O7Sn4Te (space group Pmm2) by GGA-PBEsol -> density of states within about 0.4 eV of the Fermi level 0.141 states/eV per atom
Al4S3Se3 (space group P2/m), +1.5% [100] uniaxial strain by PBEsol+D3(BJ) -> mean electron effective mass 0.28 m_e
Mn2NiO6Te (space group P2_1/c) by r²SCAN -> net magnetic moment 0.00 μB/atom
magnesium zinc oxide MgZnO2 (space group R-3m), (0001) biaxial strain, ε = -4.5% by LDA -> theoretical smallest direct gap 3.175 eV; vs measured: MgZnO2 (alloy, P63mc): band gap 4.5 eV (film)
tungsten tin sulfide WSnS4 (space group Pmma), -0.5% [010] uniaxial strain by PBE+D3(BJ) -> longest distance from S to its first shell of neighbours 2.430 Å, mean transverse strain 0.077 %
hcp scandium (space group P6_3/mmc) by GGA-PBEsol -> density of states within about 0.2 eV of the Fermi level 1.937 states/eV per atom, mean Fermi velocity 2.369 10⁵ m/s
AlAs3Ga3Sb (space group Cm) by HSE06@PBE -> theoretical band gap 1.05 eV
Ag-Cu-In compound Ag2CuIn (space group P3m1), at 5 gigapascals by LDA -> volume 15.8 Å³/atom